DFT results

Task: estimate the r2SCAN result for MgSn2HgTe4 (P2/m) (remark: without LO-TO splitting).
Answer: highest zone-center phonon 187 cm⁻¹

Task: estimate the r2SCAN result for Cs4Cu4Te3Se (Cm) (-4.5% uniaxial strain along [100]) (remark: without LO-TO splitting).
Answer: highest zone-center phonon 303 cm⁻¹

Task: estimate the r2SCAN result for Sn3Ge3Pb4 (R3m) (remark: without LO-TO splitting).
Answer: highest zone-center phonon 203 cm⁻¹

Q: What does PBEsol give for Pt3IrSi2 (Cm) (remark: doubtful: it relaxed to a cell whose proportions differ from the given one's by over 8%; without LO-TO splitting)?
A: The highest zone-center phonon is 394 cm⁻¹.

Q: What does PBEsol give for Cd5ZnSSe5 (R3) (-1% biaxial strain in the (0001) plane) (remark: without LO-TO splitting)?
A: The highest zone-center phonon is 275 cm⁻¹.

Task: estimate the HSE06 result for SrCaLi2Sn2 (P-3m1) (remark: without LO-TO splitting).
Answer: highest zone-center phonon 340 cm⁻¹

Q: What does r2SCAN+D3(BJ) give for NaH2N (P-421m) (-0.5% biaxial strain in the (001) plane) (remark: without LO-TO splitting)?
A: The highest zone-center phonon is 3391 cm⁻¹.
In the lab, unstrained NaH2N (Fddd) shows a highest zone-centre phonon of 3258 cm⁻¹ (powder, 295 K, Raman spectroscopy).

Task: estimate the LDA result for scandium orthoarsenate (I4_1/a) (remark: without LO-TO splitting).
Answer: highest zone-center phonon 804 cm⁻¹

Task: estimate the PBEsol result for Ru2Rh3Al5 (P4/mmm) (remark: without LO-TO splitting).
Answer: highest zone-center phonon 397 cm⁻¹

Task: estimate the HSE06 result for CaNiSe2 (Cmcm) (remark: without LO-TO splitting).
Answer: highest zone-center phonon 315 cm⁻¹

Q: What does PET-OMAD-S (machine-learned potential) give for MgCdPt2In2 (P-4m2) (+1% biaxial strain in the (001) plane) (remark: without LO-TO splitting)?
A: The highest zone-center phonon is 239 cm⁻¹.

Q: What does PBEsol give for V2Nb2CN3 (Pmm2) (remark: without LO-TO splitting)?
A: The highest zone-center phonon is 634 cm⁻¹.

Q: What does rVV10 give for Lu2S2BrI (Pmm2) (remark: without LO-TO splitting)?
A: The highest zone-center phonon is 315 cm⁻¹.

Q: What does r2SCAN give for BaB2HfO6 (R-3) (-1% uniaxial strain along [11-20]) (remark: without LO-TO splitting)?
A: The highest zone-center phonon is 1271 cm⁻¹.

Q: What does optPBE-vdW give for MgCdSTe (P3m1) (+1% uniaxial strain along [0001]) (remark: without LO-TO splitting)?
A: The highest zone-center phonon is 331 cm⁻¹.

Task: estimate the PBEsol result for Pb2ZnSeS2 (C2/c) (remark: without LO-TO splitting).
Answer: highest zone-center phonon 300 cm⁻¹

Q: What does revPBE0 give for BeHgCdTe3 (Imm2) (on the lattice of BeHgZnTe3) (remark: without LO-TO splitting)?
A: The highest zone-center phonon is 455 cm⁻¹.

Task: estimate the PBEsol result for HfZr2CN2 (Immm) (remark: without LO-TO splitting).
Answer: highest zone-center phonon 602 cm⁻¹

Q: What does r2SCAN give for SrMg7O8 (P3m1) (remark: without LO-TO splitting)?
A: The highest zone-center phonon is 599 cm⁻¹.

Task: estimate the MACE-MPA-0 (machine-learned potential) result for Sr6Bi3IBr2 (C2/m) (+3% biaxial strain in the (001) plane) (remark: without LO-TO splitting).
Answer: highest zone-center phonon 115 cm⁻¹

Task: estimate the PBEsol result for TiMo5Ge2 (P-4m2) (remark: without LO-TO splitting).
Answer: highest zone-center phonon 347 cm⁻¹

Q: What does PBEsol give for Fe3PtMn2 (Cmmm) (on the lattice of Fe3PtPd2) (remark: without LO-TO splitting)?
A: The highest zone-center phonon is 269 cm⁻¹.

Q: What does HSE06 give for Ba2RuRhGe2 (P-4m2) (+1% uniaxial strain along [100]) (remark: without LO-TO splitting)?
A: The highest zone-center phonon is 268 cm⁻¹.

Task: estimate the r2SCAN+D3(BJ) result for W3MoS2Se6 (P3m1) (+1.5% biaxial strain in the (0001) plane, other dimensions held) (remark: without LO-TO splitting).
Answer: highest zone-center phonon 417 cm⁻¹